Calculated properties

AlPS2TeSe (P1) by hybrid DFT (HSE06) → theoretical smallest valence-to-conduction band gap at the same k-point 2.314 eV
BeAg2SiS4 (I-4, no. 82) by hybrid DFT (HSE06) → theoretical smallest valence-to-conduction band gap at the same k-point 3.524 eV, reciprocal of the direction-averaged inverse hole effective mass 0.890 m_0
Sn3SSe5 (P3m1, no. 156), at 2 GPa by HSE06+D3(BJ) → theoretical smallest valence-to-conduction band gap at the same k-point 1.573 eV [measured: Sn3SSe5 (alloy, P-3m1) at ambient pressure: optical gap = 1.41 eV (300 K, piezoreflectance)]
Ag2ZnSiS3Se (Cm, no. 8) by DSH → theoretical smallest valence-to-conduction band gap at the same k-point 2.410 eV
3R-MoSSe (R3m) by DD-RSH-CAM → theoretical smallest valence-to-conduction band gap at the same k-point 2.007 eV
Li2CaCl2Br2 (Cmmm, no. 65) by PBE0 → theoretical smallest valence-to-conduction band gap at the same k-point 6.712 eV
Rb2NaAgTiTe4 (C222, no. 21) by HLE17 → theoretical smallest valence-to-conduction band gap at the same k-point 1.175 eV
K2SrSnS4 (I-42m, no. 121), -4.5% biaxial strain in the (001) plane by HLE16 → theoretical smallest valence-to-conduction band gap at the same k-point 3.100 eV
MgTa2S6 (C2/m) by B1WC → theoretical smallest valence-to-conduction band gap at the same k-point 2.438 eV
Be4Se3O (P-43m), +1% uniaxial strain along [110] by DFT (LDA) → theoretical smallest valence-to-conduction band gap at the same k-point 1.551 eV
HgP2 (Pna21) by mBJ → theoretical smallest valence-to-conduction band gap at the same k-point 1.926 eV
B5P3AsSb (R3m) by DFT (r2SCAN) → theoretical smallest valence-to-conduction band gap at the same k-point 1.880 eV